Simulation summary

Compound	Space group	Case	Theory	ΔH$_{f}$ [eV atom⁻¹]	expt.
wurtzite magnesium selenide	-	-	r2SCAN	-1.48	MgSe (NaCl type (B1), Fm-3m): formation enthalpy = -272 kJ/mol, or -1.41 eV/atom (298 K)
C6 Sn2 Ta9	No. 8	non-spin-polarized	r2SCAN	-0.49	-
Ca7Ag24AuF48	Cmm2	-	r2SCAN	-1.95	-
B4 Co4 La7 Li1 Na1 Zn4	No. 107	-	r²SCAN+rVV10	-0.30	-
Ag1 Bi1	No. 51	-	optB86b-vdW	0.06	-
Fe1 Ge1 Mn1	No. 189	-	r2SCAN	-0.13	-
As1 Li1 Si1 Te1	No. 29	-	r2SCAN	-0.48	-
Ga2Al4CrV4SiO24	P1	-	r2SCAN	-2.61	-
Na2Mg2OS2	I4/mmm	-	r²SCAN+rVV10	-1.86	-
ZrCo	Cmcm	-	r²SCAN+rVV10	-0.21	ZrCo (Pm-3m): formation enthalpy = -71.6 kJ/mol, or -0.371 eV/atom (298 K, direct synthesis calorimetry)
Ga10 Ge3 Mg3 P16	No. 218	-	r2SCAN	-0.47	-
N3 Sm1 W1	No. 33	-	HSE06	-0.99	-